Calculated properties

- Pd<sub>3</sub>Co<sub>3</sub>Si<sub>2</sub>Ge (space group Pm, No. 6): DFT-PBEsol lattice parameter a 5.963 Å, unit cell dimension b 3.596 Å, lattice parameter c 5.989 Å, density ρ 9.046 g/cm3, avg. NN distance r<sub>NN</sub> 2.303 Å, angle β between the conventional lattice vectors a and c 116.7 °
- TaNbV<sub>2</sub>O<sub>10</sub> (space group P4, No. 75), uniaxial strain ∥ [001]: +1.6%: DFT-PBEsol lattice parameter a 6.773 Å, lattice parameter c 4.066 Å, density ρ 4.770 g/cm3, avg. NN distance r<sub>NN</sub> 1.735 Å, minimum first-shell distance around Ta 1.823 Å, longest Ta bond length in the first coordination shell 2.243 Å
- Ru<sub>6</sub>Rh<sub>7</sub>Co (space group P3m1, No. 156), (0001) biaxial strain, ε = -1%: DFT-PBE lattice parameter a 2.688 Å, lattice parameter c 30.31 Å, density ρ 12.13 g/cm3, avg. NN distance r<sub>NN</sub> 2.643 Å, minimum first-shell distance around Ru 2.558 Å, longest Ru bond length in the first coordination shell 2.699 Å
- HfZr<sub>2</sub>TiO<sub>8</sub> (space group I-42m, No. 121): DFT-PBE lattice parameter a 5.065 Å, lattice parameter c 10.54 Å, density ρ 6.598 g/cm3, avg. NN distance r<sub>NN</sub> 1.988 Å, minimum first-shell distance around Ti 1.861 Å, longest Ti bond length in the first coordination shell 1.861 Å
- MnFePd<sub>3</sub>Ni<sub>3</sub> (space group Pmm2, No. 25), uniaxial strain ∥ [001]: +1.6%: DFT-PBEsol lattice parameter a 3.674 Å, unit cell dimension b 3.704 Å, lattice parameter c 7.395 Å, density ρ 10.00 g/cm3, avg. NN distance r<sub>NN</sub> 2.571 Å, minimum first-shell distance around Pd 2.557 Å
- CdSiAs2 (space group R3m), +2.4% biaxial strain in the (0001) plane: DFT-PBEsol lattice parameter a 4.195 Å, lattice parameter c 19.88 Å, density ρ 4.773 g/cm3, avg. NN distance r<sub>NN</sub> 2.429 Å, minimum first-shell distance around As 2.297 Å, longest As bond length in the first coordination shell 2.664 Å [expt.: unstrained CdSiAs2 (chalcopyrite, I-42d): density = 5.12 g/cm³ (X-ray density, X-ray diffraction)]
- La<sub>2</sub>ZnTi<sub>3</sub>O<sub>10</sub> (space group I-4m2, No. 119), (110) biaxial strain, ε = +1.6%: DFT-PBE lattice parameter a 3.850 Å, lattice parameter c 27.84 Å, density ρ 5.207 g/cm3, avg. NN distance r<sub>NN</sub> 1.999 Å, minimum first-shell distance around O 1.810 Å, longest O bond length in the first coordination shell 1.985 Å
- Ag<sub>3</sub>Cu<sub>3</sub>Sn<sub>2</sub> (space group Pm, No. 6), (001) biaxial strain, ε = -1%: DFT-PBEsol lattice parameter a 4.802 Å, unit cell dimension b 4.444 Å, lattice parameter c 5.988 Å, density ρ 9.767 g/cm3, avg. NN distance r<sub>NN</sub> 2.714 Å, minimum first-shell distance around Cu 2.688 Å
- Y3CdAlS7 (space group P63), +1.5% biaxial strain in the (0001) plane: DFT-PBEsol lattice parameter a 9.713 Å, lattice parameter c 6.088 Å, density ρ 4.210 g/cm3, avg. NN distance r<sub>NN</sub> 2.491 Å, minimum first-shell distance around Al 2.245 Å, longest Al bond length in the first coordination shell 2.258 Å
- Ba<sub>2</sub>SrTeO<sub>6</sub> (space group R-3, No. 148): DFT-PBEsol lattice parameter a 6.103 Å, lattice parameter c 14.62 Å, density ρ 6.191 g/cm3, avg. NN distance r<sub>NN</sub> 2.144 Å
- InGaN<sub>2</sub> (space group P3m1, No. 156), uniaxial strain ∥ [0001]: +2.4%: DFT-PBEsol lattice parameter a 3.335 Å, lattice parameter c 5.633 Å, density ρ 6.507 g/cm3, avg. NN distance r<sub>NN</sub> 2.005 Å, minimum first-shell distance around N 1.941 Å, longest N bond length in the first coordination shell 2.197 Å
- B1 lead monosulfide: DFT-PBEsol lattice parameter a 5.902 Å, density ρ 7.730 g/cm3, avg. NN distance r<sub>NN</sub> 2.951 Å, minimum first-shell distance around Pb 2.951 Å, longest Pb bond length in the first coordination shell 2.951 Å [expt.: a = 5.936 Å (cubic, 299 K), density = 7.5 g/cm³ (300 K)]
- MnCu2In (space group Fm-3m): DFT-PBE lattice parameter a 6.208 Å, density ρ 8.243 g/cm3, avg. NN distance r<sub>NN</sub> 2.688 Å [expt.: a = 6.21 Å (L2_1 Heusler), density = 8.24 g/cm³ (Heusler)]
- Ca<sub>8</sub>MnGe<sub>2</sub>O<sub>14</sub> (space group Imm2, No. 44): PBE+U lattice parameter a 7.618 Å, unit cell dimension b 17.77 Å, lattice parameter c 5.380 Å
- PTeAsSe<sub>2</sub>, 2D sheet: DFT-PBE lattice parameter a 3.786 Å, unit cell dimension b 9.914 Å, avg. NN distance r<sub>NN</sub> 2.509 Å, thickness between the outermost atoms 5.562 Å, minimum first-shell distance around Te 2.643 Å, longest Te bond length in the first coordination shell 2.802 Å
- berthierite (FeSb2S4) (space group Pnma), -2.4% uniaxial strain along [100]: DFT-r2SCAN (remark: doubtful) lattice parameter a 11.04 Å, unit cell dimension b 3.663 Å, lattice parameter c 13.96 Å, density ρ 5.031 g/cm3, avg. NN distance r<sub>NN</sub> 2.363 Å, minimum first-shell distance around S 2.246 Å [expt.: FeSb2S4 (Pnma): a = 11.401, b = 3.758, c = 14.148 Å (diffraction, on the paper's own axes); unstrained FeSb2S4 (berthierite, Pnma): density = 4.64 g/cm³]